Task: estimate the r2SCAN+rVV10 result for BaSnSe2F in P4/nmm.
Answer: first-neighbor distance r(Sn–Se) 2.55 Å and first-neighbor distance r(Ba–F) 2.62 Å

Task: estimate the DFT (r2SCAN) result for ZrTmSb in I4/mmm.
Answer: imaginary part of the interband dielectric function at 3 eV 12 and imaginary part of the interband dielectric function at 5 eV 10

Task: estimate the DFT (r2SCAN) result for Zn3Y2Ge in Fmmm.
Answer: CIE 1976 lightness 73, color coordinate a* 4, CIE b* 3 and CIE 1976 a,b chroma 5

Task: estimate the r2SCAN+rVV10 result for EuTlPS4 in Pnma.
Answer: energy above the convex hull 0.0 meV atom⁻¹, cohesive energy of the solid 4.03 eV per atom, density 5.00 g/cm3 and DFT+SOC formation energy -1.058 eV per atom

Task: estimate the DFT (r2SCAN) result for Rh6LaGe4 in P-6m2.
Answer: imaginary part of the interband dielectric function at 0.5 eV 34, imaginary part of the interband dielectric function at 0.75 eV 44, imaginary part of the interband dielectric function at 1 eV 32, imaginary part of the interband dielectric function at 1.25 eV 27, imaginary part of the interband dielectric function at 1.5 eV 28 and imaginary part of the interband dielectric function at 2 eV 22

Q: What does DFT (r2SCAN) give for Ga2Au3Ca in C2/m?
A: The plasma frequency is 3.81 eV, the v_F,rms is 5.97 ×10⁵ m/s, the interconnect figure of merit ρλ is 21.4 ×10⁻¹⁶ Ω m², the lowest Drude plasma frequency is 2.96 eV, the maximum plasma energy ħω_p is 4.58 eV and the resistivity–mean free path product along the best axis is 14.8 ×10⁻¹⁶ Ω m².

Q: What does DFT (r2SCAN) give for NiIrPt in P4mm?
A: The DOS at the Fermi level (SOC included) is 0.86 per eV per atom and the E_coh (SOC) is 5.40 eV per atom.

Task: estimate the DFT (r2SCAN) result for AuPd5Mn2 in Pbam.
Answer: resistivity–mean free path product along the worst axis 12.4 ×10⁻¹⁶ Ω m² and spin polarization of the current 37 %

Experimentally, Na3CdSbSe4 (P21/c) has a volume of 26.24 Å³/atom (293 K, diffraction).
Q: What does r2SCAN+rVV10 give for Na3CdSbSe4 in P21/c?
A: The atomic volume is 25.6 Å³ per atom.

Q: What does DFT (r2SCAN) give for Al3Cu2NiZrY2 in Amm2?
A: The E_f is -0.52 eV per atom.

Task: estimate the DFT (r2SCAN) result for Rh4MnLa2Sb3 in P-4m2.
Answer: La 5d electron count per atom (filled states) 2.2, occupied La 5d band centre relative to E_F -2.50 eV, La 4f electron count per atom (filled states) 0.2, occupied La 4f band centre relative to E_F -1.89 eV, Mn 3d electron count per atom (filled states) 5.5 and occupied Mn 3d band centre relative to E_F -3.21 eV

Task: estimate the DFT (r2SCAN) result for Ag5Te4 in P-1.
Answer: E_f 0.02 eV per atom

Task: estimate the DFT (r2SCAN) result for Ba3Rh2ZrO9 in P63/mmc.
Answer: net magnetization 0.11 T and spin polarization of the density of states at the Fermi level -100 %

Q: What does hybrid DFT (HSE06) give for InNa5Cl6 in C2/m?
A: The calculated minimum direct band gap is 4.22 eV and the calculated E_g (with SOC) is 4.20 eV.

Q: What does r2SCAN+rVV10 give for CdCaSrAs2 in Cmc21?
A: The average Bader volume per Sr atom is 20.8 Å^3, the average Bader volume per Ca atom is 14.1 Å^3, the average Bader volume per Cd atom is 22.4 Å^3 and the average Bader volume per As atom is 37.1 Å^3.

Task: estimate the DFT (r2SCAN) result for CuPd2Sc4 in R-3m.
Answer: V_zz at the Pd nucleus 0.47 ×10²¹ V/m², electric field gradient asymmetry η at the palladium nucleus 0.00, Pd quadrupolar coupling constant C_Q (absolute value) 7.44 MHz, maximum palladium nuclear quadrupole resonance (NQR) frequency 2.23 MHz, V_zz at the Cu nucleus 0.22 ×10²¹ V/m² and electric field gradient asymmetry η at the copper nucleus 0.00

Q: What does DFT (r2SCAN) give for PbK2GeO4 in Pmn21?
A: The m_h* along a is 0.37 mₑ, the b-axis hole mass m_h,b is 10 mₑ and the hole effective mass along the c axis is 18 mₑ.

Task: estimate the r2SCAN shifted to the HSE06 gap with spin–orbit coupling result for B1 sodium iodide.
Answer: direct absorption edge (α = 10 μm⁻¹) 5.67 eV, absorption coefficient at 589 nm from direct transitions 0.00 per μm and theoretical maximum power conversion efficiency of a 0.5 μm thick solar cell from direct absorption 0.0 %

Task: estimate the hybrid DFT (HSE06) result for Mn2LaSr3O8 in Amm2.
Answer: calculated bandgap energy 0.00 eV

Q: What does r2SCAN+rVV10 give for La5BaSe6 in C2/m?
A: The average Bader charge of Ba is 1.24 e, the average Bader charge of La is 1.57 e and the average Bader charge of Se is -1.52 e.

Task: estimate the DFT (r2SCAN) result for AgAc2O4 in I4/mmm.
Answer: Ag 4d electron count per atom (filled states) 9.4, occupied Ag 4d band centre relative to E_F -4.10 eV, Ac 6d electron count per atom (filled states) 1.1, occupied Ac 6d band centre relative to E_F -2.31 eV, Ac 5f electron count per atom (filled states) 0.4 and occupied Ac 5f band centre relative to E_F -1.73 eV

Task: estimate the DFT (r2SCAN) result for BiPd15Mn4 in P4/mmm.
Answer: Mn spin moment magnitude (with SOC) 4.18 μB

Q: What does DFT (r2SCAN) give for Co2ZnIn in Pmmm?
A: The mean Co spin moment together with the spin it induces in its surroundings is 1.54 μB.

Task: estimate the DFT (r2SCAN) result for Sr2RuTaO6 in Fm-3m.
Answer: Ru spin moment magnitude (with SOC) 0.60 μB and total spin moment (SOC included) 0.99 μB per formula unit